crystal	space group	case	theory	remark	result	lab value
AlAuTa2	No. 139	(100) facet, 7.8 Å film	HSE06	-	mean density of states in a window of roughly ±0.2 eV centred on E_F 0.537 states/eV per atom	-
Sc5Sb4Bi	No. 71	-	PBEsol	-	mean density of states in a window of roughly ±0.4 eV centred on E_F 0.216 states/eV per atom; Voigt–Reuss–Hill shear modulus 36.35 GPa; modulus of elasticity (Hill average) 93.09 GPa; Poisson's ratio (Voigt–Reuss–Hill average) 0.281	-
Ga2Ti2Hf	No. 127	-	PBEsol	-	elastic stiffness coefficient c33 186.8 GPa; elastic stiffness coefficient c44 102.3 GPa; Poisson's ratio (Voigt–Reuss–Hill average) 0.233	-
Ti3TaCo4Si4	Pmm2	-	PBEsol	-	formation energy from the elements -0.52 eV atom⁻¹	-
Ga5In2GeP2As6	No. 1	close pair	r2SCAN	-	shortest Ge···Ge pair distance d_min 4.053 Å	-
Sc3GeTe2	No. 15	(010) facet, 18.1 Å film	PBEsol	-	mean density of states in a window of roughly ±0.2 eV centred on E_F 0.467 states/eV per atom	-
Ga3AlPAs3	P3m1	S substituting for P, 1 in 4	GAM	doubtful	total spin moment m_s of the cell 0.379 μB; maximum local spin moment 0.032 μB	-
AgV2O6	No. 2	(100) facet, 13.8 Å film	r2SCAN	-	maximum local spin moment 0.460 μB	-
SnAgPd2	No. 123	neutral native Ag interstitial, 32-atom cell	r2SCAN	doubtful: a label or description may not fit the structure that was computed	mean density of states in a window of roughly ±0.4 eV centred on E_F 0.394 states/eV per atom	-
ScNb2Si2	P4/mbm	-	SevenNet-l3i5 (machine-learned potential)	-	incompressibility 132 GPa	-
Au2RhSc	No. 119	(100) facet, 4.0 Å film	SG4	-	workfunction 4.20 eV	-
1T-PtSe2	P-3m1	Mg substituting for Pt, 16.7% Mg	vdW-DF3-opt2	-	mean density of states in a window of roughly ±0.4 eV centred on E_F 0.317 states/eV per atom	-
cristobalite-type germanium(IV) oxide	No. 92	substitutional Br impurity at the O site, 1 in 16	PBEsol	-	c 7.654 Å; mean dopant–neighbour distance over the 2 closest atoms 2.597 Å; relative change in volume per atom 15.04 %	-
Y8Si3Ge5O28	No. 1	-	LDA	doubtful: it includes the strain energy of another functional's geometry	mixing energy relative to Y2Ge2O7 and Y2Si2O7 in the P43212 structure 2.962 meV per atom	-
magnesium monoxide	-	substitutional Rh impurity at the Mg site, 1 in 27	HSE06	doubtful	calculated widest band gap in the vicinity of the Fermi level 2.694 eV	undoped MgO (Fm-3m): band gap = 7.8 eV
Ga3Al2N2P3	Cm	(010) surface, 5.3 Å film	r²SCAN+D4	-	calculated E_g (direct) 1.236 eV	-